Calculations on BaAl2Se4 (No. 87) (same cell size and shape as BaFe2Se4) with GGA-PBEsol yield a lowest q = 0 optical phonon frequency ν_opt (minus sign if imaginary) of 60.70 1/cm.
With BEEF-vdW, we obtain for Au3In (No. 123) a lowest q = 0 optical phonon frequency ν_opt (minus sign if imaginary) of 44.49 1/cm.
With SevenNet-l3i5 (machine-learned potential), we obtain for Nb2Mn3Si (No. 166) a lowest q = 0 optical phonon frequency ν_opt (minus sign if imaginary) of 125.3 1/cm.
With r²SCAN, we obtain for GaAlN2 (R3m) (+1% biaxial strain in the (10-10) plane) a lowest q = 0 optical phonon frequency ν_opt (minus sign if imaginary) of 116.6 1/cm, an orientationally averaged electronic relative permittivity ε_r,∞ of 4.845 and a zero-frequency electronic refractive index (directional average) of 2.201. Experiment gives Al0.5Ga0.5N (alloy, P63mc) an electronic permittivity of 4.4 (film, in the basal plane, infrared ellipsometry).